Computed values

formula	space group	case	measured	functional	remark	result
Sr2IrO3	-	(100) thin film, ≈7-Å-thick layer with the outermost Ir substituted by Cu, indices in the ordered crystal's lattice basis	-	PBEsol	doubtful	E_vac − EF 2.53 eV
cadmium diarsenide	Pna21	(110) face, 9.9 Å thick film	-	LDA	doubtful: it includes the strain energy of another functional's geometry	surface formation energy 0.54 J/m2
Zr2Pt3Se10	P-3m1	neutral vacant Zr site, 45 atoms per supercell, pure elements as reference	-	r2SCAN+D3(BJ)	-	formation energy E_f 7.71 eV
LiFePb2O6	R3	neutral vacant Li site, 40-atom host supercell	-	BEEF-vdW	-	average DOS within approximately ±0.4 eV of the Fermi level 0.315 states/eV per atom; spin polarization around the Fermi energy -71.68 %; net spin magnetisation per cell 5.744 Bohr magnetons; largest atomic spin magnetic moment 1.484 Bohr magnetons
nickel tungstate	P2/c	-	a = 4.6, b = 5.666, c = 4.912 Å (powder X-ray diffraction, on the paper's own axes)	HSE06	not the ground state	lattice constant a 4.614 Å; cell parameter along the b axis 5.675 Å; unit-cell edge length c 4.902 Å
LaCuO3	R-3c	F atom occupying an O lattice site, site fraction 1/24	-	LDA	doubtful: it includes the strain energy of another functional's geometry	substitution energy -1.53 eV
LaYAl2	P4/mmm	(110) face, 5.2 Å thick film	-	PET-MAD-S 1.6 (machine-learned potential)	-	surface formation energy 1.04 J/m2
Ta4GaGeC2	P-6m2	(11-20) face, 7.9 Å thick film	-	r2SCAN+SOC	-	E_vac − EF 4.11 eV
BaSn2O3	C2/c	(110) face, 10.0 Å thick film	-	r2SCAN	-	surface formation energy 0.46 J/m2
TiFeSi	Pnma	(010) surface, 7.7 Å film	-	r2SCAN	-	E_vac − EF 4.66 eV
Nb2Pt	P4/nmm	-	-	HISS	-	average DOS within approximately ±0.4 eV of the Fermi level 0.629 states/eV per atom
ZrSn2S2Se4	Cm	-	-	rev-vdW-DF2	-	ΔEf -0.71 eV atom⁻¹
Ba2Au6Tl5In	Pm	-	-	r2SCAN	-	ΔEf -0.41 eV atom⁻¹
Fe3Co2Ni7	C2	(001) face, 12.1 Å thick film	-	r2SCAN	doubtful	spin polarization around the Fermi energy -56.22 %
PbSnS2	P21/c	-	PbSnS2 (Pnma): optical gap 1.05 eV	BEEF-vdW	-	calculated maximum bandgap in the neighbourhood of the Fermi energy 1.309 eV; calculated electronic gap between occupied and empty levels 1.309 eV
In2S2Se	R-3m	sheet, 1 layer	-	LDA	-	me* 0.21 m_0